Simulation summary

| crystal | space group | case | theory | remark | result | experiment |
|---|---|---|---|---|---|---|
| GaS | R-3m, No. 166 | ultrathin sheet, layer number N = 1 | PBE+D3(BJ) | - | formation enthalpy -0.68 eV/atom | - |
| CoNiSi4 | C2/m | - | GFN1-xTB (tight binding) | - | V/N 14.2 A^3/atom | - |
| Ga3PAs2(100) slab | Imm2, No. 44 | thickness t = 7.9 Å | DFT-PBE | - | conduction band minimum below the vacuum level 4.02 eV | - |
| Zr2N | P42/mnm, No. 136 | - | MACE-MPA-0 (machine-learned potential) | - | V/N 16.3 A^3/atom | - |
| Pb3Si2C3 | P3m1, No. 156 | - | DFT (LDA) | - | V/N 16.7 A^3/atom | - |
| FeNiB2(010) slab | Pmc21, No. 26 | thickness t = 11.7 Å | DFT-PBE | doubtful | electronic DOS in a window of about ±0.2 eV centered on the Fermi energy 0.646 states/eV per atom | - |
| Si2GeC(010) slab | Cm, No. 8 | thickness t = 6.9 Å | optB88-vdW | - | ionization potential (IP) 4.42 eV | - |
| KH2OCl3 | Pc | - | MACE-MPA-0 (machine-learned potential) | - | formation enthalpy -1.16 eV/atom | - |
| NaLi3C2O6 | C2/m | - | DFT-PBE | - | Na–neighbour distance averaged over the 6 closest atoms 2.359 angstrom; Li–neighbour distance averaged over the 6 closest atoms 2.283 angstrom | - |
| cubic spinel AgIn5S8 | F-43m, No. 216 | zinc at the indium position (6-fold site), dopant: Zn, 20% | DFT-PBE | - | electronic DOS in a window of about ±0.4 eV centered on the Fermi energy 0.323 states/eV per atom | - |
| delafossite AgAlO2 | R-3m, No. 166 | - | DFT-PBEsol | - | calculated largest gap near EF 1.457 eV; calculated E_LUMO − E_HOMO 1.457 eV | band gap = 3.2 eV (3-layer polytype, powder, diffuse reflectance) |
| CoCuSn2(10-10) slab | P-3m1, No. 164 | thickness t = 13.8 Å | RPBE | doubtful: it includes the strain energy of another functional's geometry | surface energy per unit area 1.06 J m-2 | - |
| LiC(100) slab | Immm, No. 71 | thickness t = 5.4 Å | optB88-vdW | - | conduction band minimum below the vacuum level 2.56 eV | - |
| VTaC2 | P4/mmm, No. 123 | - | DFT (LDA) | - | electronic DOS in a window of about ±0.2 eV centered on the Fermi energy 0.495 states/eV per atom; average vF 5.271 10⁵ m/s | - |
| Hf2Si | - | (101)-oriented slab, t ≈ 10 Å, outermost Si atoms replaced with Ge | DFT-PBE | - | electronic DOS in a window of about ±0.2 eV centered on the Fermi energy 0.597 states/eV per atom | - |
| InAlPAs | P3m1 | neutral In-on-P antisite (next to 4 In), 36-atom cell | DFT-r2SCAN | doubtful: the moment doesn't fit the electron count, so bands are partly filled on this k-mesh | net spin magnetisation per cell 0.667 Bohr magnetons; maximum site-projected spin moment 0.108 Bohr magnetons | - |